Computed values

Calculations on Ta2O5 [Cmmm] (-1.2% biaxial strain in the (001) plane) with HSE06@PBE yield a computed bandgap of 3.97 eV. Measurements on unstrained Ta2O5 (phase not stated) find a band gap of 3.9 eV.
Calculations on TaTe₂ [P6₃mc] with r²SCAN+rVV10 yield a computed bandgap of 0.00 eV. Measurements on TaTe2 (C2/m) find a band gap of 0 eV (metallic, no gap).
Calculations on Bi₃SbTe₆ [Cm] (ε_biax = +2% in the (100) plane) with revPBE+D3(BJ) (remark: doubtful: the gap is so narrow that the bands may be crossed or inverted) yield a computed bandgap of 0.07 eV.
With MS2, we obtain for N₃TiVZr [P3m1] (+0.8% [1-100] uniaxial strain) a computed bandgap of 0.00 eV.
Calculations on MoSi₆W₂ [C2/m] (under biaxial strain of +1% in the (010) plane, other dimensions fixed) with rev-vdW-DF2 yield a computed bandgap of 0.00 eV.
With DFT-PBEsol, we obtain for Al₂Ir [P4/mmm] a computed bandgap of 0.00 eV.
Calculations on h-BN [P6₃/mmc] (under biaxial strain of +2% in the (0001) plane, other dimensions fixed) with rVV10 yield a computed bandgap of 3.40 eV. As measured, unstrained BN (hexagonal, P63/mmc) has a band gap of 6.0 eV.
Calculations on LiNbO3-type O₃TiZn [R3c] (+0.5% [1-100] uniaxial strain) with DFT-PBE yield a computed bandgap of 2.88 eV. Experiment gives unstrained O3TiZn (R-3) a band gap of 3.06 eV.